{"compound": "Ba2Pd4BiAs3", "space_group": "P-4m2, #115", "method": "r2SCAN", "mean Bader basin volume V_Bader of Ba [Å3]": 24.9, "mean Bader basin volume V_Bader of Pd [Å3]": 20.6, "mean Bader basin volume V_Bader of Bi [Å3]": 24.9, "mean Bader basin volume V_Bader of As [Å3]": 22.1}
{"compound": "TiPt3Al2", "space_group": "P-3m1", "method": "r2SCAN", "Ti 3d orbital occupancy per atom": 2.8, "mean energy of the filled titanium 3d states measured from the Fermi level [eV]": -2.67, "Pt 5d orbital occupancy per atom": 9.0, "mean energy of the filled platinum 5d states measured from the Fermi level [eV]": -4.26, "Al 3p orbital occupancy per atom": 2.3, "mean energy of the filled aluminum 3p states measured from the Fermi level [eV]": -4.72}
{"compound": "Li2ZnSnS4", "space_group": "Pc", "method": "HSE06", "calculated smallest direct gap [eV]": 3.37, "calculated band gap with SOC [eV]": 3.35, "calculated E_g^dir (with SOC) [eV]": 3.35, "measured": "band gap 2.87 eV (powder, diffuse reflectance)"}
{"compound": "Rb5O2Br", "space_group": "Cmcm, #63", "method": "r²SCAN+rVV10", "mean Bader charge on rubidium atoms [e]": 0.76, "mean Bader charge on oxygen atoms [e]": -1.49, "mean Bader charge on bromine atoms [e]": -0.85}
{"compound": "SbN2Se2", "space_group": "C2/m, #12", "method": "r²SCAN+rVV10", "N(E_F) including spin-orbit coupling [per eV per atom]": 0.47}
{"compound": "Sr2Mg15Zn2", "space_group": "R-3m, #166", "method": "r2SCAN", "small-sphere absorption in water over the 400–700 nm range [μm²/μm³]": 10, "small-sphere absorption in water over the 700–1350 nm range [μm²/μm³]": 2.6}
{"compound": "Sr2UAmO6", "space_group": "P2_1/c, #14", "method": "r²SCAN+U", "calculated smallest direct gap [eV]": 0.56, "calculated band gap with SOC [eV]": 0.29}
{"compound": "Cu2CoSiO5", "space_group": "C2/m, #12", "method": "r²SCAN+U shifted to the HSE06 gap", "optical absorption edge at 1 μm⁻¹ (direct transitions only) [eV]": 3.53, "calculated absorption edge offset above E_g [eV]": 0.13, "optical absorption edge at 10 μm⁻¹ (direct transitions only) [eV]": 3.59, "α_direct at λ = 589 nm [per μm]": 0.00, "photovoltaic efficiency limit of a 0.5 μm film from direct optical transitions [%]": 1.2}
{"compound": "CdO", "space_group": "P42/mnm", "method": "HSE06", "calculated smallest direct gap [eV]": 1.12, "calculated band gap with SOC [eV]": 1.11, "calculated E_g^dir (with SOC) [eV]": 1.11, "measured": "CdO (phase not stated): optical gap 2.1 eV (table mostly from optical gaps); CdO (rock salt, Fm-3m): smallest direct gap 2.3 eV"}
{"compound": "Ca6N3I2Br", "space_group": "P-3m1, #164", "method": "r²SCAN with spin–orbit coupling", "spin-splitting energy ΔE (VB) [meV]": 0.00, "valence-band spin-splitting constant [eV Å]": 0.00, "conduction-electron spin splitting [meV]": 0.00, "conduction-band spin-splitting constant α [eV Å]": 0.00}
{"compound": "Y2Zn2Ga", "space_group": "C2/m, #12", "method": "r2SCAN", "elastic constant C44 [GPa]": 66.6, "elastic constant C55 [GPa]": 41.0, "elastic constant C66 [GPa]": 43.4, "elastic constant C15 [GPa]": 0.8, "elastic constant C25 [GPa]": 2.0, "elastic constant C35 [GPa]": 4.7}
{"compound": "Sr2MnMoO6", "space_group": "I4/m", "method": "r²SCAN+U", "mean Bader charge on strontium atoms [e]": 1.64, "mean Bader charge on manganese atoms [e]": 1.58, "mean Bader charge on molybdenum atoms [e]": 2.89, "mean Bader charge on oxygen atoms [e]": -1.29}
{"compound": "NbPt14Zn", "space_group": "P4/mmm, #123", "method": "r2SCAN", "real part of the dielectric function at 633 nm": -20, "imaginary part of the relative permittivity at 633 nm": 36}
{"compound": "Zn3InGaO6", "space_group": "Cm, #8", "method": "r2SCAN", "m_e* at 2° from the ab-plane normal [m_e]": 0.24, "effective mass of electrons in the plane perpendicular to that direction [m_e]": 0.23}
{"compound": "Nb6FeCu", "space_group": "I4/mmm, #139", "method": "r2SCAN", "bulk resistivity times mean free path along the axis where the product is largest [×10⁻¹⁶ Ω m²]": 15.4}
{"compound": "Ba2Ni2Ge2N", "space_group": "C2/m, #12", "method": "r2SCAN", "DOS at the Fermi level [per eV per atom]": 0.40}